## ZnGaSnBi3 (space group Imm2)
r2SCAN results
density of states within about 0.2 eV of the Fermi level: 0.106 states/eV per atom
shear modulus (Hill average): 19.16 GPa
Young's modulus (Hill average): 49.67 GPa
Poisson's ratio (Hill average): 0.296
longitudinal speed of sound in a polycrystal: 3.034 km/s
transverse speed of sound in a polycrystal: 1.633 km/s

## orthorhombic Ta3B4 (space group Immm), [001] axis strained uniaxially by -0.75%
PET-OMat-S (machine-learned potential) results
volume: 10.4 Å³ per atom
lab value: unstrained Ta3B4 (Immm): volume 10.30 Å³/atom (diffraction)